Simulation summary

Formula; Space group; Case; lab value; Method; Remark; Theoretical band gap [eV]
ScBiO3; R3c; -; -; r2SCANh; -; 4.19
ordered AlAs0.8Sb0.2; R3m; (11-20) slab, t_film = 4.1 Å; -; HSE06; -; 2.46
hafnium germanate; Cmmm; -; -; PBE0@PBE; -; 3.97
ordered Si0.3125Ge0.6875; Pm; -; -; PBEsol+SOC; doubtful: the gap is so narrow that the bands may be crossed or inverted; 0.02
GeSb2Se4; R3m; 2D form, 1-layer slab; -; HSE06; -; 0.29
MgW; -; (100) film, about 12 Å thick, with Li for the outermost Mg; -; PBE; -; 0.00
YAg4In; F-43m; -; -; PBE; -; 0.00
ordered Ge0.25Si0.75; P3m1; (11-20) slab, 5.8-Å-thick slab passivated with hydrogen; -; HSE06; -; 2.90
PtSiSe2TeS; Cm; 2D form, 2-layer slab; -; PBE; -; 0.38
Ta2WMo3C3N3; P31m; -; -; r2SCAN+rVV10; -; 0.00
dimolybdenum nitride; R-3m; (10-11) slab, t_film = 4.9 Å; bulk Mo2N (phase not stated): band gap = 0 eV (a metal, no gap); PBEsol; -; 0.00
wurtzite-derived zinc silicon nitride; -; -; -; HSE06@PBE; -; 4.98
ordered Mg0.5Zn0.5O; P3m1; (11-20) slab, t_film = 4.9 Å; Mg0.5Zn0.5O (alloy, P63mc): band gap = 4.5 eV (film); HSE06@PBE; -; 3.99
ordered W0.5Mo0.5Se0.5Te1.5; P2_1/m; 2D form, 1-layer slab; -; r2SCAN+rVV10; -; 1.28
GaAl2PAs2; Imm2; (010) slab, t_film = 18.0 Å; -; HSE06@PBE; -; 1.69
2H-cuprous aluminate; P6_3/mmc; (11-20) slab, t_film = 7.2 Å; -; HSE06; -; 2.92